{"compound": "orthorhombic ClNa", "space_group": "No. 63", "method": "HSE", "calculated band gap [eV]": 5.99, "measured": "ClNa (cubic, Fm-3m): band gap = 8.8 eV"}
{"compound": "monoclinic Na9NbO16Sm6", "space_group": "No. 10", "method": "HSE", "remark": "4f moments left out", "net magnetic moment [μB per atom]": 0.00}
{"compound": "tetragonal CoGeZn", "space_group": "No. 129", "method": "r²SCAN", "formation energy [eV per atom]": -0.05}
{"compound": "cubic MoC", "space_group": "Fm-3m", "method": "GGA-PBE", "bulk modulus [GPa]": 336}
{"compound": "Sr2CoGaO5", "space_group": "Ima2", "method": "r²SCAN", "volume [Å³ per atom]": 13.1}
{"compound": "L10 MnPd", "space_group": "P4/mmm", "method": "GGA-PBE", "density [g/cm³]": 9.17, "energy above competing phases [meV/atom]": -33, "cohesive energy [eV/atom]": 4.10, "states at Fermi level [per eV per atom]": 0.17}
{"compound": "orthorhombic GaO4V", "space_group": "No. 63", "method": "HSE", "calculated least direct gap [eV]": 4.84}
{"compound": "NaVF6", "space_group": "Fm-3m", "method": "r2SCAN+U", "calculated least direct gap [eV]": 3.65}
{"compound": "trigonal MgO6SnTe", "space_group": "No. 149", "method": "r²SCAN", "formation energy [eV per atom]": -1.75}
{"compound": "monoclinic CdHg2Se4Tl2", "space_group": "No. 12", "method": "r2SCAN+rVV10", "formation energy [eV per atom]": -0.36}
{"compound": "ZrSe2S", "space_group": "Pnma", "method": "r²SCAN", "net magnetic moment [μB per atom]": 0.00}
{"compound": "PdTa2S6", "space_group": "C2/m", "method": "GGA-PBEsol", "volume [Å³ per atom]": 19.4, "measured": "volume = 19.25 Å³/atom (diffraction)"}
{"compound": "Na3AsS4", "space_group": "P-421c", "method": "r²SCAN", "volume [Å³ per atom]": 22.0}
{"compound": "orthorhombic K2Mn3S4", "space_group": "No. 21", "method": "GGA-PBE", "largest atomic moment [μB]": 3.70, "magnetisation [T]": 0.29, "lead of parallel spins over the best other order [meV per magnetic atom]": -628}
{"compound": "orthorhombic SrZn2", "space_group": "No. 74", "method": "r²SCAN", "net magnetic moment [μB per atom]": 0.00}
{"compound": "cubic CsFeO2", "space_group": "No. 227", "method": "GGA-PBE", "density [g/cm³]": 4.72, "energy above competing phases [meV/atom]": 20, "cohesive energy [eV/atom]": 4.45}
{"compound": "cubic Li3Sb", "space_group": "No. 223", "method": "GGA-PBE", "volume [Å³ per atom]": 18.0, "measured": "Li3Sb (Fm-3m): volume = 17.75 Å³/atom (diffraction)"}
{"compound": "rhombohedral Ca4FeO5", "space_group": "No. 166", "method": "r2SCAN+U+rVV10", "density [g/cm³]": 3.83}
{"compound": "tetragonal Al2F5NaO", "space_group": "No. 123", "method": "HSE", "calculated band gap [eV]": 7.44}
{"compound": "rhombohedral P2Sn2Sr", "space_group": "No. 166", "method": "GGA-PBE", "formation energy [eV per atom]": -0.54}
{"compound": "tetragonal Fe5Si2V", "space_group": "No. 123", "method": "r²SCAN", "density [g/cm³]": 7.23, "energy above competing phases [meV/atom]": 14, "cohesive energy [eV/atom]": 4.94, "states at Fermi level [per eV per atom]": 0.62}
{"compound": "orthorhombic AlCoFeO4", "space_group": "No. 74", "method": "r2SCAN+U", "calculated least direct gap [eV]": 2.19}
{"compound": "trigonal Li3NdSb2", "space_group": "No. 164", "method": "r²SCAN", "remark": "4f moments left out", "net magnetic moment [μB per atom]": 0.00}
{"compound": "tetragonal Cu10Ir5Ru2Ta3", "space_group": "No. 123", "system": "spin polarisation off", "method": "GGA-PBE", "formation energy [eV per atom]": -0.24}